Formula & Space group & Case & Method & Remark & Volume [Å³/atom] & experimental value \\
\hline
ZrSe2 & Fm-3m, no. 225 & - & GFN1-xTB (tight binding) & - & 23.2 & - \\
Zn2MgO3 & Cm, no. 8 & Cm order with 39% unlike pairs & rigid-ion Morse (force field) & - & 11.8 & - \\
SnZrS2Se2 & P2/m, no. 10 & +3% biaxial strain in the (100) plane & PBE+D3(BJ) & - & 24.3 & - \\
Sn2SSe3 & P3m1, no. 156 & - & rev-vdW-DF2 & - & 26.0 & - \\
LaScO3 & R-3c & at 2 GPa & DFT (LDA) & - & 12.6 & LaScO3 (Pnma) at ambient pressure: volume 13.31 Å³/atom (diffraction) \\
hP12-WB2 & P63/mmc & +1% biaxial strain in the (10-10) plane & DFT (PBE) & - & 9.4 & unstrained WB2 (P63/mmc): volume 8.91 Å³/atom (diffraction) \\
GeSiS2Se2 & C2, no. 5 & +0.5% uniaxial strain along [001] & DFT (PBEsol) & - & 24.7 & - \\
zinc-blende SnGe & - & - & DFT (r2SCAN) & - & 28.8 & - \\
PbSnO2 & P4mm, no. 99 & -3% biaxial strain in the (001) plane & r2SCAN+rVV10 & - & 17.9 & - \\
GaInN2 & I-42d, no. 122 & - & DFT (PBE) & - & 13.8 & - \\
TiScLa2O6 & P4/mmm, no. 123 & at 4.5 GPa & SevenNet-0 (machine-learned potential) & - & 12.5 & - \\
TiFeO3 & R3c & +0.5% biaxial strain in the (0001) plane & DFT (PBE) & - & 10.5 & unstrained TiFeO3 (R-3): volume 10.53 Å³/atom (diffraction) \\
Ga4P2AsSb & I-4 & - & DFT (PBEsol) & - & 22.6 & - \\
Nb2TiN3 & I4/mmm, no. 139 & - & DFT (PBE) & - & 10.4 & - \\
Fe3GeS4O & P-6m2, no. 187 & -1.2% biaxial strain in the (0001) plane & DFT (PBE) & - & 16.9 & - \\
Mg4SSeTe2 & Cm & - & PET-OMAD-S (machine-learned potential) & - & 28.5 & - \\
Al2Ga & I4/mmm, no. 139 & +1.6% uniaxial strain along [100] & DFT (PBEsol) & doubtful: the k-mesh, or the interpolation on it, may be too coarse & 16.8 & - \\
Cd4S3Se & Pmm2, no. 25 & -0.8% biaxial strain in the (001) plane & DFT (PBE) & - & 26.8 & - \\
Hf2CSi & Imm2 & - & DFT (r2SCAN) & - & 14.5 & - \\
Au2Ti & I4/mmm, no. 139 & +0.8% biaxial strain in the (001) plane & MACE-MPA-0 (machine-learned potential) & - & 17.4 & unstrained Au2Ti (I4/mmm): volume 16.74 Å³/atom (diffraction) \\
Ga8Se7S & P3m1, no. 156 & - & PET-OMAD-S+D3(BJ) (machine-learned potential) & - & 22.5 & - \\
MgZnSe2 & P-4m2 & -0.5% biaxial strain in the (100) plane & PET-MAD-S 1.6 (machine-learned potential) & - & 24.3 & - \\
VNiLiF6 & P4_2nm, no. 102 & - & PBE+U & - & 11.4 & - \\
Co3S4 & Fd-3m, no. 227 & +1% biaxial strain in the (001) plane & DFT (PBEsol) & - & 14.0 & unstrained Co3S4 (Fd-3m): volume 14.91 Å³/atom (diffraction) \\